First-principles data

Compound  Symmetry  System  Theory  Remark  Result  observed
VCu2Cl6  R3, no. 146  -  rev-vdW-DF2  -  largest atomic spin magnetic moment 1.330 μ_B  -
CsOsF6  R-3m  -0.5% uniaxial strain along [1-100]  AM05  -  largest atomic spin magnetic moment 1.954 μ_B; energy difference ΔE with respect to the unstrained lattice 0.026 meV/atom; uniaxial stress (tension positive) -0.101 GPa  -
MnAlSn  P4/nmm  spins up-down-up-down  GAM  -  largest atomic spin magnetic moment 3.367 μ_B  -
RuEuC2  Cmcm, no. 63  -  PBE+U  -  largest atomic spin magnetic moment 6.680 μ_B  -
Nb2FeCa3O9  P-3m1, no. 164  at p = 12 GPa  MS-B86bl  -  largest atomic spin magnetic moment 0.000 μ_B  -
SnMnNa2Se4  I-4, no. 82  -2.4% [001] uniaxial strain  HSE06  -  largest atomic spin magnetic moment 4.412 μ_B  -
MnRb2F4  Fmmm, no. 69  -  mBJ  -  largest atomic spin magnetic moment 4.613 μ_B  -
double perovskite ReMnBa2O6  -  -  r2SCAN  -  largest atomic spin magnetic moment 4.470 μ_B  -
RhRb2CsO4  I-4m2, no. 119  uniaxially strained by -3% along [001], zero transverse strain  HSE06  -  largest atomic spin magnetic moment 0.919 μ_B; energy difference ΔE with respect to the unstrained lattice 2.559 meV/atom; uniaxial stress (tension positive) -1.134 GPa  -
Eu2H3Cl  P-3m1  +2.4% biaxial strain in the (0001) plane  r2SCAN  -  largest atomic spin magnetic moment 6.773 μ_B; energy difference ΔE with respect to the unstrained lattice 5.942 meV/atom; average in-plane stress (tensile positive) 2.432 GPa  -
CoCaF6  R-3m, no. 166  -  r2SCAN  -  largest atomic spin magnetic moment 3.464 μ_B  -
GaFe2AgTe4  Fmm2, no. 42  -  HSE06  not the ground state  largest atomic spin magnetic moment 3.559 μ_B  -
NiSr3N2O  P4/mmm, no. 123  -  vdW-DF-cx  -  largest atomic spin magnetic moment 0.946 μ_B  -
MnAg2F6  C2/m, no. 12  -  PBEsol+SOC  -  largest atomic spin magnetic moment 2.766 μ_B; max. abs. orbital moment on a single atom 0.031 μ_B  -
CuLaF6  R-3m, no. 166  -  PBEsol  -  largest atomic spin magnetic moment 1.067 μ_B  -
C14H24N2NiO15P4  C2/c, no. 15  (001)-plane biaxial strain: +2%, cell clamped out of plane  HSE06  -  largest atomic spin magnetic moment 1.744 μ_B  -
tetragonal rutile VO2  -  -1.5% [110] uniaxial strain  HSE06  -  largest atomic spin magnetic moment 0.895 μ_B  -
ReCs2F6  P-3m1, no. 164  (0001)-plane biaxial strain: +0.75%  PBEsol  -  largest atomic spin magnetic moment 2.457 μ_B; energy difference ΔE with respect to the unstrained lattice 0.071 meV/atom; average in-plane stress (tensile positive) 0.337 GPa  -
HgFeCd2Te4  Pmm2, no. 25  +2.25% [010] uniaxial strain  HISS  -  largest atomic spin magnetic moment 3.692 μ_B; energy difference ΔE with respect to the unstrained lattice 2.429 meV/atom; uniaxial stress (tension positive) 1.026 GPa  -
2H delafossite CrCuO2  -  -  M11  -  largest atomic spin magnetic moment 2.918 μ_B  CrCuO2 (R-3m): ordered moment = 2.8 μB (single crystal, for Cr, 5 K, neutron diffraction)
Pt2MoS4Te2  C2/m, no. 12  -  r2SCAN  -  largest atomic spin magnetic moment 1.641 μ_B  -
TbOF  Cmme, no. 67  lattice fixed to that of ErOF  r2SCAN  -  largest atomic spin magnetic moment 5.827 μ_B  -
CuLiCl3  Cmc2_1, no. 36  -  rev-vdW-DF2  -  largest atomic spin magnetic moment 0.492 μ_B  -
RhNiF6  R-3, no. 148  -  HSE06  -  largest atomic spin magnetic moment 1.781 μ_B  -